| Compound | Space group | experimental value | Method | Remark | Result |
|---|---|---|---|---|---|
| ScMnPd2 | P4/mmm | - | r2SCAN | - | largest atomic moment 4.07 μB; magnetisation 0.00 T; size of the spin polarisation at Fermi level 0.00 %; lead of parallel spins over the best other order -11 meV per magnetic atom |
| Al11Mn13Cu4Te32 | #81 | - | r2SCAN+rVV10 | the magnetic order is undecided | largest atomic moment 4.35 μB; magnetisation 0.09 T; size of the spin polarisation at Fermi level 87 %; lead of parallel spins over the best other order -71 meV per magnetic atom |
| CoNbGe | #62 | - | r2SCAN | the magnetic order is undecided | largest atomic moment 0.55 μB; magnetisation 0.00 T; size of the spin polarisation at Fermi level 0.00 %; lead of parallel spins over the best other order -2 meV per magnetic atom |
| Cs8Te | #87 | - | r2SCAN | - | largest atomic moment 0.03 μB; magnetisation 0.00 T; size of the spin polarisation at Fermi level 0.00 % |
| Cr2Fe2As2O9 | #55 | - | r2SCAN+U | - | largest atomic moment 3.70 μB; magnetisation 0.00 T; lead of parallel spins over the best other order -140 meV per magnetic atom |
| FeB | #62 | ordered moment 1.1 μB (for Fe, 4 K, magnetisation), saturation moment per atom 0.56 μB (FeB type, bulk magnetic measurements) | PBEsol | - | largest atomic moment 1.13 μB; magnetisation 0.84 T; size of the spin polarisation at Fermi level 79 %; lead of parallel spins over the best other order 30 meV per magnetic atom |
| Li3MgNiO2F3 | I4mm | - | r2SCAN | - | largest atomic moment 1.59 μB; magnetisation 0.00 T; lead of parallel spins over the best other order -128 meV per magnetic atom |
| NbCdBa2O6 | #87 | - | r2SCAN | - | largest atomic moment 0.16 μB; magnetisation 0.08 T; size of the spin polarisation at Fermi level 83 %; lead of parallel spins over the best other order 13.3 meV per magnetic atom |
| NbTi2FeO8 | #12 | - | r2SCAN+U | - | largest atomic moment 4.02 μB; magnetisation 0.00 T; lead of parallel spins over the best other order -8 meV per magnetic atom |
| V2Ti5O13 | #2 | - | r2SCANh | - | largest atomic moment 1.46 μB; magnetisation 0.00 T; lead of parallel spins over the best other order -27 meV per magnetic atom |
| TiCuO3 | #73 | - | r2SCAN+U | - | largest atomic moment 0.71 μB; magnetisation 0.00 T; lead of parallel spins over the best other order -6 meV per magnetic atom |
| FeCsO2 | #227 | FeCsO2 (Pbca): ordered moment 3.9 μB (for Fe, neutron powder diffraction) | r2SCAN+U | - | largest atomic moment 3.64 μB; magnetisation 0.00 T; lead of parallel spins over the best other order -399 meV per magnetic atom |